Computed values

SiGe (P3m1) was studied in GFN1-xTB (tight binding), where its volume equals 23 Å³ per atom.

Within PBEsol, AlSc₂Mg (Fm-3m) is found to have a volume of 20 Å³ per atom.

wurtzite CdTe (P6₃mc) was studied in r2SCAN, where its volume equals 35 Å³ per atom. As measured, CdTe (F-43m) has a volume of 34.01 Å³/atom (diffraction).

Within PET-MAD-S 1.6 (machine-learned potential), MgZn2S2Se (P3m1) (at 4 GPa) is found to have a volume of 20 Å³ per atom.

Within WC, HfZr2N3 (P2/m) is found to have a volume of 12 Å³ per atom.

Within vdW-DF-cx, Al₃N₂P (P3m1) is found to have a volume of 13 Å³ per atom.

Ga2Al2As3Bi (Pm) (-0.5% uniaxial strain along [100]) was studied in PBE, where its volume equals 26 Å³ per atom.

chalcopyrite AlCuS₂ (I-42d) (+2% uniaxial strain parallel to [100]) was studied in SevenNet-l3i5 (machine-learned potential), where its volume equals 19 Å³ per atom. In the lab, unstrained AlCuS2 (I-42d) shows a volume of 18.57 Å³/atom (diffraction).